HSEsol run on cubic Y2PtPd (No. 225) finished: theoretical bandgap energy = 0.00 eV
SevenNet-0 (machine-learned potential) run on La6As3P (Cm), +0.5% uniaxial strain along [100] finished: mean atomic volume = 32.6 Å3/atom
rVV10 run on monoclinic GaBi3Se3Te3 (No. 6) (remark: without LO-TO splitting) finished: top zone-centre optical mode = 187 cm-1
r2SCAN+D3(BJ) run on tetragonal BaRuSb (No. 129) finished: density of electronic states g(E) within roughly 0.2 eV on either side of the Fermi level = 0.768 states/eV per atom
r²SCAN run on Ba2Au (I4/mmm) finished: ΔEf = -0.56 eV atom⁻¹
MACE-MPA-0 (machine-learned potential) run on trigonal Sc2HfIr2 (No. 164) finished: ΔEf = -0.87 eV atom⁻¹
PET-OMAD-S (machine-learned potential) run on Ag2HgGeS4 (I-42m), -1% biaxial strain in the (001) plane (remark: without LO-TO splitting) finished: top zone-centre optical mode = 366 cm-1
SevenNet-0 (machine-learned potential) run on tetragonal Cu2InGaSe4 (No. 82), -1% uniaxial strain along [110] finished: lowest ω_opt(Γ) (< 0 if imaginary) = 49.15 cm-1
HSE06 run on orthorhombic MgCa2Pt2 (No. 71) finished: theoretical bandgap energy = 0.00 eV
PBEsol run on tetragonal CaMgSe2 (No. 123) (remark: without LO-TO splitting) finished: top zone-centre optical mode = 237 cm-1
EAM (force field) run on trigonal WTaAl10 (No. 149) finished: B0 = 70 GPa
PET-MAD-S 1.6 (machine-learned potential) run on trigonal In2AlP2Bi (No. 164) finished: Hill shear modulus = 15.81 GPa, Young's modulus (Voigt–Reuss–Hill average) = 43.89 GPa, elastic stiffness c11 = 108.9 GPa, elastic stiffness c12 = 52.90 GPa, elastic stiffness c13 = 46.07 GPa, elastic stiffness c33 = 86.83 GPa
HSE06 run on MgTiZnGa (Pmmm) (remark: without LO-TO splitting) finished: top zone-centre optical mode = 323 cm-1
PBEsol run on defect chalcopyrite CdAl2Te4 (I-4) finished: mean atomic volume = 31.7 Å3/atom
SevenNet-0 (machine-learned potential) run on rhombohedral InSb (No. 166) finished: mean atomic volume = 28.9 Å3/atom [experiment: InSb (F-43m): volume 33.98 Å³/atom (diffraction)]
r²SCAN run on tetragonal ScTiRh (No. 129), on the lattice of ScTiCu (remark: doubtful: two programs disagree under PBEsol) finished: ħω_p,c = 2.898 eV, c-axis resistivity scaling figure of merit (ρ0λ) = 14.27 10⁻¹⁶ Ω m²
WC run on cubic HgRhNiIn (No. 216) finished: density of electronic states g(E) within roughly 0.2 eV on either side of the Fermi level = 0.636 states/eV per atom, mean magnitude of the group velocity on the Fermi surface = 4.511 10⁵ m/s
TPSS run on hexagonal LaTiSi3 (No. 194) finished: theoretical bandgap energy = 0.00 eV
LDA run on monoclinic V2CrFe (No. 5) finished: density of electronic states g(E) within roughly 0.4 eV on either side of the Fermi level = 1.070 states/eV per atom
r2SCAN+SOC run on monoclinic NbAu (No. 11) finished: density of electronic states g(E) within roughly 0.2 eV on either side of the Fermi level = 0.828 states/eV per atom, mean magnitude of the group velocity on the Fermi surface = 4.816 10⁵ m/s
r²SCAN run on orthorhombic V4WRu (No. 65) finished: lattice constant a = 4.245 Å, unit-cell edge length b = 9.042 Å, lattice constant c = 4.248 Å, crystal density = 9.954 g cm⁻³, ⟨dNN⟩ = 2.597 Å, minimum first-shell coordination distance d_min of W = 2.604 Å
rev-vdW-DF2 run on hexagonal Nb3W3Ge2Si (No. 189) (remark: doubtful: it includes the strain energy of another functional's geometry) finished: ΔEf = -0.27 eV atom⁻¹
HSE06 run on rhombohedral Ba2CuZn (No. 160), at 4.5 GPa finished: theoretical bandgap energy = 0.00 eV
SCAN run on rhombohedral GaAsO3 (No. 160) finished: theoretical lowest direct bandgap = 4.092 eV